Simulation summary

Crystal; Symmetry; System; Method; Remark; Computed lowest direct bandgap [eV]; lab value
Hf2GeTiO8; Pm; -; HSE06; -; 5.027; -
In2Al3BN6; Cm, No. 8; on the lattice of Ga2Al3BN6; r²SCAN; -; 2.714; -
ScTaO2S2; R-3m, No. 166; -; PBEsol; doubtful: the gap is so narrow that the bands may be crossed or inverted; 0.698; -
Sr2PtSeO6; I4/m; -; HSE06@PBE; -; 1.320; -
SnSi2O6; C2, No. 5; -; HSE06@PBE; -; 5.256; -
silica; Pna2_1, No. 33; +1.6% uniaxial strain along [001]; LAK; -; 5.960; unstrained SiO2 (P42/mnm): optical gap 8.75 eV (single crystal, 290 K, optical absorption threshold)
GeSi2; P3m1, No. 156; -3% uniaxial strain along [0001], other dimensions held; r²SCANh; -; 1.626; -
KLi6BiO6; R-3m, No. 166; +0.5% uniaxial strain along [1-100]; HSE06@PBE; -; 3.021; -
TiSnS4; Pc, No. 7; +2.4% biaxial strain in the (001) plane; r²SCAN; -; 0.603; -
rhombohedral boron carbide; -; -; HSE06; -; 2.574; band gap 2.0 eV (icosahedral)
Hf3ZrO8; P-42m; -0.75% biaxial strain in the (001) plane; r²SCAN; -; 5.138; -
Ge2N2O; Cmc2_1, No. 36; -; HSE06@PBE; -; 4.263; -
Ba2SrHf3O9; Cmmm, No. 65; -; vdW-DF-cx; -; 3.773; -
NaCuBr2; R-3m, No. 166; -; HSE06; -; 3.122; -
ordered MgSe0.25Te0.75; P3m1, No. 156; -1% biaxial strain in the (0001) plane; r²SCAN; -; 2.728; -
tantala; Pmm2, No. 25; +1.6% uniaxial strain along [010], other dimensions held; PBE; -; 2.675; unstrained Ta2O5 (Amm2): band gap 4.0 eV (powder, diffuse reflectance)
ordered Mg0.125Hg0.25Zn0.625Te; P3m1, No. 156; -; PBEsol; -; 0.229; -
Ba2Zr6BCl17; I4/m, No. 87; -; PBE0@PBE; -; 2.464; -
Sc5AlN6; P-6m2, No. 187; -; PBEsol; -; 1.372; -
Sn2SSe; -; sheet; HSE06; -; 1.470; -
ordered Mg0.25Zn0.75O; Amm2, No. 38; -3.6% uniaxial strain along [010]; GW (G0W0@PBEsol); -; 2.476; Mg0.25Zn0.75O (alloy, P63mc): band gap 3.83 eV (film, optical absorption)
cubic SrHfO3; Pm-3m; -; PBEsol; -; 4.084; SrHfO3 (Pnma): band gap 6.1 eV (film, spectroscopic ellipsometry)
AlGaO3; R-3; -3% biaxial strain in the (0001) plane; HSE06@PBE; -; 6.416; AlGaO3 (alloy, R-3c): band gap 6.45 eV (film, XPS energy-loss onset)
zinc-blende indium phosphide; -; +2.4% uniaxial strain along [001]; PBE0; -; 1.895; unstrained InP (cubic, F-43m): band gap 1.34 eV (293 K)
Cd2ZnTe3; P3m1, No. 156; -2.4% biaxial strain in the (0001) plane; GLLB-SC; -; 1.137; -
ordered Sn0.25Ge0.25Si0.5O2; Immm, No. 71; +3% shear strain between [001] and [100]; HSE06; -; 4.409; -
ordered W0.5Mo0.5O3; P4mm, No. 99; +0.75% biaxial strain in the (001) plane; HSE06@PBE; -; 1.773; -
GeSi2O6; C222; +2.25% biaxial strain in the (001) plane, other dimensions held; PBE+D3(BJ); -; 4.259; -
ThTi2O6; C2/c; +1% uniaxial strain along [010]; r²SCAN; -; 3.802; -
ordered InP0.5As0.5; R3m, No. 160; -; PBEsol; doubtful: the gap is so narrow that the bands may be crossed or inverted; 0.029; -
AuLaTe2; R-3m; -; HSE06@PBE; -; 1.744; -
YScN2; P4/mmm; -1.5% uniaxial strain along [100]; HSE06; doubtful: the step to a band edge, which was taken from another method's bands, may not hold here; 0.906; -